Simulation summary

With WC, we obtain for Ag2TeI4 [I4/m, No. 87] (under biaxial strain of -1.6% in the (100) plane) a calculated E_g (direct) of 1.528 eV.
With PBEsol, we obtain for ordered CdS0.75Te0.25 [Cm, No. 8] a lowest zone-centre optic mode frequency (negative when imaginary) of 29.29 cm⁻¹.
Calculations on Mg2Si3GeO10 [P-1] with PBEsol (remark: without LO-TO splitting) yield a highest optical phonon frequency at Γ of 1016 cm⁻¹.
With PBEsol, we obtain for Al3P2As [Pmn2_1, No. 31] (remark: doubtful) an orientationally averaged electronic relative permittivity ε_r,∞ of 8.700, a Tr(κ_L)/3 at 300 K of 33.81 W/m-K, an isotropic average of the lattice thermal conductivity tensor at 300 K in the absence of isotopic disorder of 33.81 W/m-K and a mean long-wavelength refractive index of 2.950.
With MACE-MPA-0 (machine-learned potential), we obtain for Pt3Ni3Ge2Si [P-62m, No. 189] a stiffness matrix element C44 of 53.03 GPa, a Voigt-Reuss-Hill Poisson ratio ν_VRH of 0.389, a polycrystalline longitudinal elastic wave velocity v_l of 4.276 km/s, a transverse elastic wave velocity in the polycrystal of 1.820 km/s and a θ_D from the mean sound velocity of 256.9 K.
Calculations on ordered Rb0.5K0.5CdAs [P-3m1, No. 164] with r2SCAN (remark: without LO-TO splitting) yield a highest optical phonon frequency at Γ of 194 cm⁻¹.
Calculations on RuTiCN [Amm2] with BEEF-vdW yield an E_form of -0.22 eV/atom.
Calculations on CuIn [P6_3/mmc, No. 194] with r2SCAN (remark: without LO-TO splitting) yield a highest optical phonon frequency at Γ of 237 cm⁻¹.
Calculations on NaRb2TlCl6 [R-3] with r²SCAN+rVV10 yield an average volume per atom of 28.4 Å³ per atom.
With HSE06, we obtain for ordered Cd0.5Hg0.25Zn0.25Se0.75S0.25 [Pmm2, No. 25] a lowest zone-centre optic mode frequency (negative when imaginary) of 29.10 cm⁻¹.
Calculations on Pt2AuAg3 [P4/mmm] (at 3 GPa) with PBEsol yield an average volume per atom of 15.8 Å³ per atom.
Calculations on ordered Na2ZrSe1.5S1.5 [Cm, No. 8] with PET-OMat-S+D3(BJ) (machine-learned potential) (remark: without LO-TO splitting) yield a highest optical phonon frequency at Γ of 405 cm⁻¹.
Calculations on V6PtZn [Pm-3, No. 200] with MACE-MPA-0 (machine-learned potential) yield an isotropic shear modulus μ (Hill approximation) of 62.18 GPa, a VRH Young's modulus of 164.5 GPa, a stiffness matrix element C11 of 254.4 GPa, a stiffness matrix element C12 of 104.9 GPa, a stiffness matrix element C44 of 54.98 GPa and a Voigt-Reuss-Hill Poisson ratio ν_VRH of 0.323.
With HSE06, we obtain for Na2ScBiS4 [P2/m, No. 10] a bulk modulus K of 49 GPa.
Calculations on Pt4Pd3Si [I4/mmm, No. 139] (+3.38% [110]/[001] shear strain) with r2SCAN yield an average DOS within approximately ±0.2 eV of the Fermi level of 0.945 states/eV per atom, a total energy per atom referenced to zero strain of 4.093 meV/atom and a shear stress σ_s of 2.680 GPa.
Calculations on CsNaCdS2 [I-4m2, No. 119] with PBEsol0 yield an average volume per atom of 27.0 Å³ per atom.
Calculations on ZrMoSe3Te [P3m1, No. 156] with rVV10 yield a stiffness matrix element C33 of 50.97 GPa, a stiffness matrix element C44 of 16.95 GPa and a Voigt-Reuss-Hill Poisson ratio ν_VRH of 0.225.
With AM05, we obtain for MnB2 [P63/mmc] an average DOS within approximately ±0.4 eV of the Fermi level of 0.623 states/eV per atom, a spin polarisation of the electronic states near the Fermi level of 33.97 % and a maximum site-projected spin moment of 0.701 Bohr magnetons. In experiments on MnB2 (P6/mmm), the ordered moment is 2.6 μB (for Mn, 77 K).
With optB88-vdW, we obtain for CrB-type VB [Cmcm, No. 63] an average volume per atom of 9.1 Å³ per atom. Experimentally, VB (Cmcm) has a volume of 9.43 Å³/atom (diffraction).
Calculations on ordered HfTiAs0.5Sb0.5 [I4mm, No. 107] with HSE03 yield an average DOS within approximately ±0.4 eV of the Fermi level of 0.478 states/eV per atom.
With PBEsol, we obtain for AgCu2SbTe4 [I-42m] a bulk modulus K of 54 GPa.
With r²SCAN+D3(BJ), we obtain for In4Al2AsSb5 [P3m1, No. 156] (under biaxial strain of -1% in the (0001) plane) a total energy per atom referenced to zero strain of 2.157 meV/atom and a direction-averaged in-plane stress σ_ip (positive for tension) of -1.113 GPa.
Calculations on WGe2 [I4/mmm, No. 139] (+0.5% strain applied along the [110] axis) with r2SCAN yield a lowest zone-centre optic mode frequency (negative when imaginary) of 162.7 cm⁻¹.
Calculations on ordered Sn0.3Ge0.1Si0.6 [R3m, No. 160] (+3.38% [0001]/[11-20] shear strain) with MS0 yield a calculated E_g (direct) of 0.455 eV.
With PBEsol0, we obtain for LaScIn2O6 [R-3, No. 148] (-0.8% strain applied along the [11-20] axis) a calculated E_g of 5.04 eV.
Calculations on Na4Au2PBi [Amm2, No. 38] with PBEsol yield a θ_D from the mean sound velocity of 174.9 K.
Calculations on Y4TiAl5 [P4/mmm, No. 123] with HSE06 yield an average volume per atom of 21.8 Å³ per atom.
With MACE-MPA-0 (machine-learned potential), we obtain for MgInZr8Cu2 [I4/mmm, No. 139] a lowest zone-centre optic mode frequency (negative when imaginary) of 56.95 cm⁻¹.
Calculations on β-Si3N4 [P63/m] (+1% uniaxial strain along [0001]) with GFN1-xTB (tight binding) yield a total energy per atom referenced to zero strain of 1.126 meV/atom and a tension-positive uniaxial stress of 3.169 GPa.
With MACE-MPA-0 (machine-learned potential), we obtain for V3HfCN3 [I4mm, No. 107] an isotropic shear modulus μ (Hill approximation) of 116.7 GPa, a VRH Young's modulus of 303.4 GPa, a stiffness matrix element C11 of 535.2 GPa, a stiffness matrix element C12 of 144.4 GPa, a stiffness matrix element C13 of 127.8 GPa and a stiffness matrix element C33 of 420.6 GPa.
Calculations on Ti2GaN [R3m, No. 160] with SevenNet-l3i5 (machine-learned potential) yield a bulk modulus K of 152 GPa. As measured, Ti2GaN (P63/mmc) has a bulk modulus of 189 GPa (anvil cell compression).
Calculations on LiZnSO4F [C2/c, No. 15] with PBEsol yield an E_form of -1.85 eV/atom.